First-principles data

## LuFe4As2 (P4_2/mnm)
r2SCAN meta-GGA results
maximum local moment m_max: 2.77 Bohr magnetons
spontaneous magnetization: 1.18 T
magnitude of the spin polarisation P at the Fermi energy: 65 %
min(E_non-FM) − EFM: 60 meV per magnetic atom

## FeOsO4 (C2/m)
r2SCAN+U results
heat of formation: -1.4 eV per atom

## FeMoO4 (Cc)
r2SCAN+U results
maximum local moment m_max: 3.39 Bohr magnetons
spontaneous magnetization: 0.00 T
min(E_non-FM) − EFM: -9.8 meV per magnetic atom

## ZnMo2O5 (P3m1)
r2SCAN+U results
magnetic moment per atom: 0.0 μ_B/atom

## (20-3) TaOI2Br surface (Cm)
r2SCAN+rVV10 results
specific surface energy: 0.1 J m⁻²

## MnAl(AsO4)2 (P2_12_12)
HSE06 hybrid DFT results
maximum local moment m_max: 3.20 Bohr magnetons
spontaneous magnetization: 0.24 T
min(E_non-FM) − EFM: 0.0 meV per magnetic atom

## BaPd6TiSe2S6 (R-3)
r2SCAN meta-GGA results
K0: 101 GPa

## CrGe3 (Pmma)
r2SCAN meta-GGA results
V/N: 20 Å^3/atom

## ZrCrGe2 (C2/c), no spin
r2SCAN meta-GGA results
heat of formation: -0.3 eV per atom

## Cu2FeGaRh2O7 (R3m)
r2SCAN+U+rVV10 results
V/N: 11 Å^3/atom

## Mg3Fe4Pd6ZnAl6 (Pmmm)
r2SCAN meta-GGA results
modulus of elasticity in shear: 58 GPa
Young's modulus of elasticity: 150 GPa

## (102) HgBeTe2 surface (I-42d)
r2SCAN+rVV10 results
ionization potential: 5.4 eV

## NiTh4N4 (I4/mmm)
r2SCAN meta-GGA results
crystal density: 11.55 g/cc
energy above the lowest-energy combination of other phases: 27 meV atom⁻¹
cohesive energy of the solid: 6.82 eV per atom
Fermi-level density of states: 0.43 per eV per atom

## CsICl2 (R-3m)
r2SCAN meta-GGA results
V/N: 36 Å^3/atom
expt.: volume 35.27 Å³/atom (diffraction)

## Li3RuO4 (P2/c)
r2SCAN meta-GGA results
K0: 100 GPa

## Cr2Si5O12 (C2)
r2SCAN+U results
theoretical band gap Eg: 2.2 eV

## TiWN2 (P4/mmm)
r2SCAN meta-GGA results
modulus of elasticity in shear: 128 GPa
Young's modulus of elasticity: 342 GPa

## ZnTe (Im-3)
r2SCAN+rVV10 results
magnetic moment per atom: 0.0 μ_B/atom

## HgSe (Pnma)
r2SCAN+rVV10 results
V/N: 27 Å^3/atom
expt.: HgSe (F-43m): volume 27.98 Å³/atom (diffraction)

## Sr2Sc2O5 (Ima2)
r2SCAN meta-GGA results
V/N: 15 Å^3/atom

## MoSbO5 (P-1)
r2SCAN+rVV10 results
maximum local moment m_max: 0.33 Bohr magnetons
spontaneous magnetization: 0.00 T
min(E_non-FM) − EFM: -3 meV per magnetic atom

## Mg5CrAs4 (P-3m1)
r2SCAN+rVV10 results
V/N: 21 Å^3/atom

## HfV4O6 (C2)
r2SCAN+U results
modulus of elasticity in shear: 91 GPa
Young's modulus of elasticity: 230 GPa

## CaMg3Te4 (P4/mmm)
r2SCAN+rVV10 results
mass fraction released as Te in the first step: 61.4 %

## Cr2TiCN2 (P-3m1)
r2SCAN meta-GGA results
maximum local moment m_max: 2.21 Bohr magnetons
spontaneous magnetization: 0.00 T
min(E_non-FM) − EFM: -183 meV per magnetic atom

## KAg5Te3 (P4_2/mnm)
r2SCAN+rVV10 results
magnetic moment per atom: 0.0 μ_B/atom

## CrGa5 (P-1)
r2SCAN meta-GGA results
magnetic moment per atom: 0.0 μ_B/atom

## PdSnGe (P3m1)
r2SCAN meta-GGA results
theoretical band gap Eg: 0.0 eV

## AlOCl (Pmmn)
diffusion Monte Carlo on cohesion (with LDA's fixed nodes) results
DMC atomization energy per atom: 5.21 eV per atom

## LiCo5Mn6Si12N24 (P1)
r2SCAN meta-GGA results
modulus of elasticity in shear: 95 GPa
Young's modulus of elasticity: 245 GPa

## VCoB4 (R-3m)
r2SCAN meta-GGA results
crystal density: 5.57 g/cc
energy above the lowest-energy combination of other phases: 89 meV atom⁻¹
cohesive energy of the solid: 6.10 eV per atom
Fermi-level density of states: 0.36 per eV per atom

## Ni4Sn7As6 (R-3)
r2SCAN meta-GGA results
K0: 92 GPa